DFT results

Crystal	Space group	Case	Functional	Mean atomic volume [Å^3/atom]	measured
brucite-type H2CdO2	-	-	r2SCAN+D4	9.8	H2CdO2 (Cm): volume = 9.85 Å³/atom (diffraction)
tetragonal ScSi2NbO8	I-4m2	-3.6% biaxial strain in the (110) plane	LAK	10.2	-
paraelectric SbSI	-	+1.2% uniaxial strain along [010]	rev-vdW-DF2	30.2	unstrained SbSI (Pnma): volume = 29.49 Å³/atom (diffraction)
trigonal LuLaO3	P-3m1	-	PBEsol	14.3	-
rhombohedral Sn3PO4F3	R3	-1% biaxial strain in the (0001) plane	LDA	15.7	unstrained Sn3PO4F3 (R3): volume = 17.34 Å³/atom (diffraction)
monoclinic AlScCu2O4	C2/m	-1% uniaxial strain along [010]	PBEsol	11.2	-
orthorhombic CdAl13Co2	Amm2	+1% biaxial strain in the (001) plane	WC	16.0	-
BaHgTe2	R-3m	-	PBEsol	34.4	-